Simulation summary

Crystal; Space group; System; Functional; Remark; Result; experiment
orthorhombic CsCNS; #62; ε_biax = +0.5% in the (001) plane; r2SCAN; -; reciprocal of the direction-averaged inverse hole effective mass 4.571 m0; -
tantalum(IV) selenide; -; sheet, under an in-plane biaxial strain of -1%; PBE; -; workfunction 5.52 eV; -
cubic Fe₃Sn; #225; -; PBEsol; -; cell volume per atom 12.9 Å³/atom; Fe3Sn (P63/mmc): volume 13.98 Å³/atom (diffraction)
tetragonal Zn₃STe₂; #139; -; PET-MAD-S 1.6 (machine-learned potential); -; lowest q = 0 optical phonon frequency ν_opt (minus sign if imaginary) -131.8 cm-1; -
rhombohedral Mg₂AlNbO₆; #146; R3 site ordering, fraction of unlike pairs = 23%; PET-OMat-S (machine-learned potential); -; cell volume per atom 10.6 Å³/atom; -
hexagonal Co2Ge; P63/mmc; -; LAK; -; electronic DOS in a window of about ±0.2 eV centered on the Fermi energy 0.855 states/eV per atom; -
trigonal YHfZr₂; #156; -; MACE-MPA-0 (machine-learned potential); -; E_form 0.06 eV per atom; -
orthorhombic Cd₅Al₃; #38; ε_biax = -1.5% in the (001) plane; PET-OMat-S (machine-learned potential); doubtful; cell volume per atom 21.1 Å³/atom; -
hexagonal Ga₂TeSe; #186; ε_biax = -1.5% in the (0001) plane; r²SCAN+rVV10; -; "ΔE vs. the undeformed cell 4.264 meV atom⁻¹; avg. in-plane stress (+ = tension) -1.707 GPa"; -
thortveitite-type Mg2As2O7; C2/m; -; PBE; -; cell volume per atom 12.5 Å³/atom; volume 11.77 Å³/atom (diffraction)
chalcopyrite magnesium silicon nitride; -; -; PBE; -; cell volume per atom 10.9 Å³/atom; -
monoclinic Ni₄Al₂BiSb; #6; under uniaxial strain of +1% in the [001] direction; LDA; -; cell volume per atom 14.5 Å³/atom; -
monoclinic Al₂GeSiO₇; #8; -; SevenNet-l3i5 (machine-learned potential); without LO-TO splitting; ω_max(Γ) 1079 cm-1; -
tetragonal SrAgSBr; #129; -; PBEsol; -; E_form -1.24 eV per atom; -
tetragonal W₇Nb; #115; -; PBEsol; -; cell volume per atom 16.1 Å³/atom; -
orthorhombic PdNiGe₂; #26; at the lattice parameters of PdNiSi₂; PBE; -; "⟨dNN⟩ 2.360 Å; Ge-site bond length averaged over the 8 nearest neighbours 2.528 Å"; -